DFT results

RuGaF<sub>6</sub> (R-3, #148)
functional: r2SCAN
largest spin moment on one atom: 0.734 μB

Ba<sub>2</sub>ThS<sub>6</sub> (P4<sub>2</sub>/nmc, #137)
functional: HISS
computed band gap: 2.84 eV
expt.: band gap 2.46 eV (optical measurement)

magnesium iodide (MgI<sub>2</sub>) (P3m1, #156), two-dimensional (2D) nanosheet, 4-layer
functional: HSEsol
computed band gap: 4.43 eV

AlB2-type yttrium diboride (P6/mmm, #191), Nb-on-Y substitution, 1 of 18 replaced
functional: r2SCAN
density of states within about 0.4 eV of the Fermi level: 0.283 states/eV per atom

K<sub>7</sub>RbPd<sub>4</sub>S<sub>4</sub>Se<sub>4</sub> (P1, #1)
functional: mBEEF
computed band gap: 1.46 eV

Y2Mo2O7 (Fd-3m), In substituting for Mo, 1 in 8
functional: HISS
net spin moment of the cell: 13 μB
largest spin moment on one atom: 1.355 μB

Sr<sub>4</sub>Mg<sub>3</sub> (Cmmm, #65)
functional: r2SCAN
lattice constant a: 6.731 Å
lattice constant b: 11.66 Å
lattice constant c: 7.131 Å

Au<sub>3</sub>Ag<sub>2</sub> (P4/m, #83), neutral Ag on the Au site (next to 8 Ag and 4 Au), Au-rich limit, 30-atom supercell
functional: SevenNet-l3i5 (machine-learned potential)
formation energy: 0.24 eV

ZnMnSiO<sub>5</sub> (P-1, #2), Fe-on-Mn substitution (site 1 of 2), 1 of 4 replaced
functional: r2SCAN
remark: not the ground state
computed widest gap near the Fermi level: 1.279 eV
computed gap between filled and empty levels: 1.279 eV

ordered KScTe$_{0.5}$Se$_{0.5}$S (Cm)
functional: PBEsol
remark: doubtful
mean electron effective mass: 0.67 m_e

SnGe (P6<sub>3</sub>mc, #186), (10-10) facet, H-passivated thin film, t = 11.2 Å
functional: PBEsol
electron affinity: 3.94 eV

TiNiAl<sub>2</sub> (P4/mmm, #123), neutral Ti on the Ni site, cell size N<sub>atoms</sub> = 32
functional: r2SCAN
density of states within about 0.4 eV of the Fermi level: 0.578 states/eV per atom

In<sub>8</sub>P<sub>2</sub>SnAs<sub>5</sub> (P2, #3), intermediate defect pair
functional: r²SCAN+rVV10
interaction energy of the pair (negative for attraction): -0.092 eV

MgBi2O4 (C2/m), As substituting for O (next to 1 Bi and 2 Mg), 1 in 16
functional: LDA
net spin moment of the cell: 1 μB
largest spin moment on one atom: 0.697 μB

wurtzite-derived Zn<sub>2</sub>PN<sub>3</sub>, As-on-P substitution, 1 of 6 replaced
functional: HSE06
computed widest gap near the Fermi level: 3.923 eV
computed gap between filled and empty levels: 3.923 eV
expt.: undoped Zn2PN3 (Cmc21): band gap 3.7 eV (powder, diffuse reflectance)

YSc<sub>2</sub>InN (P4/mmm, #123), neutral interstitial H atom, cell size N<sub>atoms</sub> = 30
functional: vdW-DF3-opt2
density of states within about 0.4 eV of the Fermi level: 0.466 states/eV per atom